Calculated properties

Formula; Space group; Case; Functional; Remark; Result; measured
intermetallic AgAl; No. 129; -; DFT-r2SCAN; -; volume 16.5 A^3/atom; AgAl (R-3m): volume 17.18 Å³/atom (diffraction)
NaOH; No. 160; -; PBE0; -; formation energy from the elements -1.33 eV per atom; NaOH (crystalline II): formation enthalpy -101.99 kcal/mol (298 K)
BaPd2P2; I4/mmm; -; r²SCAN, from the optical spectrum; -; plasma frequency of the Drude term 4.73 eV; -
Nb2Zr3Ge3B; No. 193; -; a learned potential, quasi-harmonic to first order, on a structure that the potential relaxed and DFT didn't; -; "average linear thermal expansion coefficient at 300 K (machine-learning potential) 6.9 ppm/°C; average linear CTE (300–1000 K, MLIP) 7.4 ppm/°C; mean Grüneisen constant at 300 K using a machine-learned force field 1.53; MLIP-predicted isochoric thermal pressure coefficient at 300 K 3.42 MPa/K; α_a(300 K) from a machine-learned interatomic potential 6.5 ppm/°C; linear thermal expansion coefficient along the b axis at 300 K from a machine-learned potential 6.5 ppm/°C"; -
Rb4Te (rubidium telluride); No. 166; -; rev-vdW-DF2; -; formation energy from the elements -0.54 eV per atom; -
Hf2ZnN (hafnium zinc nitride); No. 63; -; DFT-r2SCAN; -; total magnetic moment per atom 0.00 μB/atom; -
CoNbTe2 (cobalt niobium telluride); No. 64; -; r²SCAN+rVV10; -; "net transport spin polarization along the majority-spin direction 0.0 %; √⟨v_F²⟩ 2.01 10⁵ m/s; ħω_p (minimum over directions) 0.72 eV; ρ_0λ 42.2 10⁻¹⁶ Ω m²; (ρλ)_min (best transport axis) 29.0 10⁻¹⁶ Ω m²; ρ × λ (worst-case axis) 157.5 10⁻¹⁶ Ω m²"; -
YBa2PO6; No. 225; -; r²SCAN+rVV10; -; volume 12.8 A^3/atom; -
Li4ZrPt3Au2; P4/mmm; -; DFT-r2SCAN; -; formation energy from the elements -0.69 eV per atom; -
CaCN2; No. 166; -; r²SCAN, of the electrons alone, at long wavelengths; -; "Δn 0.468; refraction index 1.796"; -
La3GaN (lanthanum gallium nitride); No. 74; -; DFT-r2SCAN; -; "E_hull (compound itself excluded from the hull) -35 meV/atom; Fermi-level density of states 0.47 per eV per atom"; -
BaCu2O2 (barium copper oxide); No. 141; -; DFT-r2SCAN; -; formation energy from the elements -1.50 eV per atom; -
KAs8 (potassium arsenide); No. 164; -; DFT-r2SCAN; -; "density ρ 4.93 g/cm3; E_hull (compound itself excluded from the hull) 125 meV/atom; cohesive energy per atom 2.70 eV per atom; Fermi-level density of states 0.22 per eV per atom"; -
Ba2MgF6 (barium magnesium fluoride); No. 164; -; DFT-HSE06; -; computed minimum direct band gap 9.84 eV; -
Y3LiSiSe7; No. 173; -; DFT-r2SCAN; -; high-frequency dielectric constant ε_∞ 7.61; -
SbTeI; No. 12; -; G0W0 with spin-orbit coupling; -; computed E_gap 1.28 eV; SbTeI (phase not stated): optical gap 1.28 eV (in the basal plane, E perpendicular to c)
RbLiZnSe2; P3m1; -; r²SCAN+rVV10; -; volume 24.5 A^3/atom; -
NbSe2Br2; No. 12; -; DFT-r2SCAN; -; "smallest principal value of the conduction-band effective mass tensor 0.27 m_0; effective electron mass m_n* in the direction of largest mass 7.46 m_0; electron DOS mass 4.39 m_0; energy separation to the next conduction band at the CBM 0.87 eV; minimum CB to CB+1 separation ΔE_min around the CBM 0.72 eV; smallest principal effective mass of holes 0.96 m_0"; -
fluorite-type NbH2; No. 225; -; phonons alone in r²SCAN, at 300 K; -; electron mean free path λ at 300 K (r2SCAN) 6.6 nm; -
LaCu2Sb2; P4/nmm; -; DFT-r2SCAN; -; formation energy from the elements -0.58 eV per atom; -
Ca3PbN (calcium lead nitride); No. 221; -; phonons alone in PBEsol, at 300 K; -; electron λ_mfp(300 K) 4.2 nm; -
YPdSi3 (yttrium palladium silicide); No. 107; -; DFT-r2SCAN; -; formation energy from the elements -0.61 eV per atom; -
GeS; No. 12; -; r²SCAN+rVV10 with independent particles and HSE06's gap; -; "ε_∞ (IPA) 7.49; spread in the absorption edge across light polarizations 0.35 eV; theoretical maximum solar cell efficiency for a film 500 nm thick 12.9 %; abs. coeff. (589 nm) 0.53 per μm"; GeS (Pnma): electronic permittivity 14.8 (along c)
In2CuS3I; No. 8; -; r²SCAN+rVV10; -; volume 25.4 A^3/atom; -
Li2OsP2 (lithium osmium phosphide); No. 127; -; DFT-PBEsol; -; volume 13.6 A^3/atom; -
HoNiP2 (holmium nickel phosphide); No. 119; -; phonons alone in r²SCAN, at 300 K; -; electron mean free path λ at 300 K (r2SCAN) 8.2 nm; -
rhombohedral AlBiO3; -; -; DFT-r2SCAN; -; electronic contribution to the dielectric constant from r2SCAN 5.43; -
SrTiGe3 (strontium titanium germanide); No. 194; -; DFT-r2SCAN; the magnetic order is undecided; "site magnetic moment (max.) 0.07 μ_B; magnetic polarization J 0.01 T; magnitude of the spin polarisation of the Fermi-level density of states 14 %; energy by which FM order is favored over the best competing order 0.0 meV per magnetic atom"; -
Y2CdH2 (yttrium cadmium hydride); No. 139; -; phonons alone in r²SCAN, at 300 K; -; electron mean free path λ at 300 K (r2SCAN) 7.7 nm; -
Bi2Al4O9; Pbam; temperature: 300, bands: hse06, carriers: holes, doping: 19; r²SCAN's bands fitted to HSE06's (with spin-orbit coupling); -; bandgap of the input band structure (HSE06 with SOC) 3.90 eV; -
WCrCo2B2 (tungsten chromium cobalt boride); No. 31; -; DFT-r2SCAN; -; volume 9.7 A^3/atom; -
beta-SeO2; -; -; G0W0 with the Bethe-Salpeter equation (from r²SCAN); -; "G0W0-BSE energy of the first direct exciton 5.04 eV; computed exciton binding energy E_b accounted for in the optical band gap 1.13 eV"; -